DFT results

We ran PBEsol on rock-salt SrSe (-2.4% uniaxial strain parallel to [001]) and found that its density ρ is 4.739 g cm⁻³, its ⟨d_NN⟩ is 3.023 Å, its shortest bond length from Sr to its first coordination sphere is 3.023 Å, its longest Sr–X distance (X = first-shell neighbor) is 3.107 Å and its average transverse strain is 0.299 %. In the lab, unstrained SrSe (Fm-3m) shows a density of 4.54 g/cm³.
We ran r2SCAN on HfTi2CN2 (P-3m1, #164) and found that its calculated band gap is 0.00 eV.
We ran MACE-MPA-0 (machine-learned potential) on ordered InP0.2As0.8 (Cm, #8) (remark: without LO-TO splitting) and found that its highest Γ-point phonon frequency is 298 1/cm.
When SnPb3O4 (I4mm) is calculated with SCAN, the CBM effective mass is 0.32 m₀.
When Nb2S5 (Pmmn, #59) is calculated with AM05, the calculated smallest valence-to-conduction band gap at the same k-point is 0.588 eV.
When Mo2CoAl (F-43m, #216) is calculated with PBE, the avg. Fermi velocity v_F is 2.106 10⁵ m/s.
When NiAs-type CrTe is calculated with MS2 (remark: not the ground state), the net magnetic moment μ is 0.00 μB/atom. When it is measured, the saturation moment per atom is 1.25 μB (0 K).
We ran PBE on Lu (P6_3/mmc, #194) and found that its volume per atom is 29.0 Å^3/atom. In experiments on it, the volume is 29.69 Å³/atom (diffraction).
We ran PBE+D3(BJ) on RbGeBr2I (P4/mmm, #123) and found that its Hill-averaged shear modulus G_H is 13.33 GPa, its Young's modulus (Voigt–Reuss–Hill average) is 33.80 GPa, its elastic tensor component C11 is 54.87 GPa, its elastic tensor component C12 is 12.22 GPa and its elastic tensor component C13 is 7.48 GPa.
When TiSiO4 (Cmmm) (on the lattice of SnSiO4) is calculated with PBEsol, the calculated smallest valence-to-conduction band gap at the same k-point is 0.991 eV.
When Fe3Ni5Zn2 (P4/mmm, #123) (shear strain of +6.75% between the [100] and [001] directions) is calculated with MACE-MPA-0 (machine-learned potential), the strain energy per atom is 18.20 meV atom⁻¹ and the τ is 7.320 GPa.
When 2H-CuGaO2 (P63/mmc) is calculated with LDA (remark: without LO-TO splitting), the highest Γ-point phonon frequency is 780 1/cm. In the lab, CuGaO2 (rhombohedral delafossite, R-3m) shows a highest zone-centre phonon of 729 cm⁻¹ (Raman spectroscopy).
When TiPtS4 (P2/m, #10) is calculated with rev-vdW-DF2 (remark: doubtful: the gap is so narrow that the bands may be inverted), the CBM effective mass is 0.38 m₀.
We ran LDA on B32 LiAl (external pressure of 7.5 GPa) and found that its average DOS within approximately ±0.2 eV of the Fermi level is 0.157 states/eV per atom and its avg. Fermi velocity v_F is 5.188 10⁵ m/s.
When TaNbCo6 (P4/mmm) is calculated with MACE-MPA-0 (machine-learned potential), the bulk elastic modulus is 239 GPa.
When Co3Ga3Al4 (Im-3m, #229) is calculated with PBE, the unit cell dimension a is 8.430 Å.
When rhombohedral KNbO3 is calculated with PBEsol, the ΔE relative to P4mm is -2.36 meV atom⁻¹.
We ran PBE on ordered Hf0.5Zr0.5N (P4/mmm, #123) and found that its average DOS within approximately ±0.4 eV of the Fermi level is 0.311 states/eV per atom.
We ran CHGNet 0.3.0 (machine-learned potential) on La2TiRuO6 (P4/mmm, #123) and found that its volume per atom is 12.6 Å^3/atom.
When Ti2GaAl (P4/mmm) is calculated with MACE-MPA-0 (machine-learned potential), the enthalpy of formation is -0.45 eV per atom.
We ran PBE on LuYO3 (P3m1, #156) ((0001) biaxial strain, ε_∥ = +2%, ε_⊥ = 0) and found that its strain energy per atom is 12.21 meV atom⁻¹ and its ⟨σ_∥⟩ (tension positive) is 7.026 GPa.
We ran PBEsol on Cd5ZnS6 (R3, #146) ((0001) biaxial strain, ε_∥ = -3%, ε_⊥ = 0) and found that its CBM effective mass is 0.13 m₀.
When Cr9Cu3O16 (C2, #5) is calculated with r2SCAN, the net magnetic moment μ is 0.95 μB/atom.
When ordered Mg0.25Cd0.375Zn0.375O (P3m1, #156) (+2.4% uniaxial deformation along [0001], cell otherwise fixed) is calculated with LDA, the directionally averaged hole effective mass (harmonic mean) is 0.625 m₀, the strain energy per atom is 4.603 meV atom⁻¹ and the uniaxial stress (tension positive) is 4.726 GPa.
We ran r2SCAN on ScNbFe4 (P-6m2, #187) and found that its net magnetic moment μ is 1.21 μB/atom. In the lab, Sc0.5Nb0.5Fe2 (alloy, P63/mmc) shows a saturation moment per atom of 0.1433 μB (4 K, magnetometry).
We ran SevenNet-l3i5 (machine-learned potential) on MgNiZn (Imma, #74) (-0.75% uniaxial strain parallel to [100]) and found that its strain energy per atom is 0.257 meV atom⁻¹ and its uniaxial stress (tension positive) is -0.756 GPa.
We ran MACE-MPA-0+D3(BJ) (machine-learned potential) on CdZnSnO4 (Pmma, #51) and found that its Hill-averaged shear modulus G_H is 46.40 GPa, its Young's modulus (Voigt–Reuss–Hill average) is 125.1 GPa, its isotropic Poisson ratio (VRH) is 0.348, its longitudinal sound speed in the polycrystalline material is 5.518 km s⁻¹, its S-wave velocity of the polycrystalline material is 2.666 km s⁻¹ and its Debye temperature derived from elastic moduli is 378.5 K.
We ran PBE on TiWCo6 (P4/mmm, #123) ((001) biaxial strain, ε_∥ = +2.25%, ε_⊥ = 0) and found that its ⟨d_NN⟩ is 2.554 Å, its shortest bond length from Ti to its first coordination sphere is 2.574 Å and its longest Ti–X distance (X = first-shell neighbor) is 2.586 Å.
We ran HSEsol on rhombohedral RbGeI3 (R3m) (+1.5% biaxial strain in the (10-10) plane) and found that its calculated smallest valence-to-conduction band gap at the same k-point is 0.682 eV.
When Pd2Ge (P63/mmc) is calculated with SCAN, the calculated band gap is 0.00 eV.
We ran HSE06@PBE on ordered LiTa0.5Nb0.5O3 (R-3, #148) ((0001) in-plane biaxial strain of -1%) and found that its calculated band gap is 4.75 eV.
We ran r2SCAN+rVV10 on Cu3Ni3P4Cl4 (Imm2, #44) (remark: doubtful: it includes the strain energy of another functional's geometry) and found that its enthalpy of formation is -0.24 eV per atom.